{"formula": "Ba4GeSb4", "sg": "P-43n", "xc": "r²SCAN+rVV10", "volume per atom [A^3/atom]": 39.5}
{"formula": "MgAgAl", "sg": "Cmcm", "xc": "r2SCAN", "volume per atom [A^3/atom]": 18.0}
{"formula": "ordered Sr0.75Ca0.25O", "sg": "Pm-3m", "xc": "r2SCAN", "volume per atom [A^3/atom]": 16.4}
{"formula": "Ba8Fe7GaSi4O28", "sg": "P1", "xc": "r²SCAN+U", "volume per atom [A^3/atom]": 15.8}
{"formula": "B2O3", "sg": "P2_12_12_1", "xc": "HSE06+D3", "volume per atom [A^3/atom]": 10.2, "experiment": "B2O3 (P3121): volume 9.05 Å³/atom (diffraction)"}
{"formula": "ordered InAs0.5P0.5", "sg": "Cmmm", "xc": "r²SCAN+rVV10", "volume per atom [A^3/atom]": 28.2}
{"formula": "Ge3Sb4Se9S3", "sg": "R3c", "xc": "r2SCAN", "volume per atom [A^3/atom]": 26.9}
{"formula": "La2Ti5O13", "sg": "C2", "xc": "r2SCAN", "volume per atom [A^3/atom]": 11.8}
{"formula": "Pb4Bi2Te", "sg": "R-3m", "xc": "r2SCAN", "volume per atom [A^3/atom]": 35.2}
{"formula": "SiB2S3", "sg": "R-3m", "xc": "r2SCAN", "volume per atom [A^3/atom]": 21.6}
{"formula": "Zr4B2BiS", "sg": "P-6m2", "xc": "r2SCAN", "volume per atom [A^3/atom]": 18.2}
{"formula": "V5MoN6", "sg": "P-62m", "xc": "r2SCAN", "volume per atom [A^3/atom]": 8.8}
{"formula": "Re2RuIr", "sg": "P-6m2", "xc": "r2SCAN", "volume per atom [A^3/atom]": 14.2}
{"formula": "ZrNiGe", "sg": "Pnma", "xc": "r2SCAN", "volume per atom [A^3/atom]": 15.5}
{"formula": "In2Ti5N4", "sg": "P-3m1", "xc": "r2SCAN", "volume per atom [A^3/atom]": 12.4}
{"formula": "chalcopyrite BeSiAs2", "xc": "r²SCANh", "volume per atom [A^3/atom]": 18.8}
{"formula": "YCdSnSbO7", "sg": "Imma", "xc": "r2SCAN", "volume per atom [A^3/atom]": 12.6}
{"formula": "PdSe", "sg": "P42/m", "xc": "r2SCAN", "volume per atom [A^3/atom]": 20.1, "experiment": "PdSe (P42/mbc): volume 19.50 Å³/atom (153 K, diffraction)"}
{"formula": "Ca6Mg2O", "sg": "Fm-3m", "xc": "r2SCAN", "volume per atom [A^3/atom]": 29.8}
{"formula": "SrHoNiH5", "sg": "P2_1/c", "xc": "r2SCAN", "volume per atom [A^3/atom]": 12.2}
{"formula": "Ba4PtP2", "sg": "I-42d", "xc": "r²SCAN+rVV10", "volume per atom [A^3/atom]": 32.2}
{"formula": "Cu6Mn13Ga5Te24", "sg": "C222", "xc": "r²SCAN+rVV10", "volume per atom [A^3/atom]": 28.8}
{"formula": "Sb2Se3", "sg": "Pnma", "xc": "HSE06+D3", "volume per atom [A^3/atom]": 25.6, "experiment": "volume 26.92 Å³/atom (diffraction)"}
{"formula": "Sr3La4C14", "sg": "Immm", "xc": "r2SCAN", "volume per atom [A^3/atom]": 17.7}
{"formula": "Cu2TiO4", "sg": "C2/m", "xc": "r2SCAN", "volume per atom [A^3/atom]": 10.8}
{"formula": "Mn3Al", "sg": "Pm-3m", "xc": "r2SCAN", "volume per atom [A^3/atom]": 14.0}
{"formula": "Ca4CdSi7", "sg": "P-6m2", "xc": "r2SCAN", "volume per atom [A^3/atom]": 21.3}
{"formula": "ZnGe4P2", "sg": "I4_1/amd", "xc": "r²SCAN+rVV10", "volume per atom [A^3/atom]": 21.0}
{"formula": "Heusler AgAuZn2", "xc": "r2SCAN", "volume per atom [A^3/atom]": 15.5, "experiment": "volume 15.60 Å³/atom (diffraction)"}
{"formula": "Ca2YCu2Si2Se", "sg": "R-3m", "xc": "r2SCAN", "volume per atom [A^3/atom]": 20.9}
{"formula": "TiCuB", "sg": "Cmcm", "xc": "r2SCAN", "volume per atom [A^3/atom]": 10.8}
{"formula": "sinoite (Si2ON2)", "xc": "r²SCAN+rVV10", "volume per atom [A^3/atom]": 11.8, "experiment": "volume 11.81 Å³/atom (diffraction)"}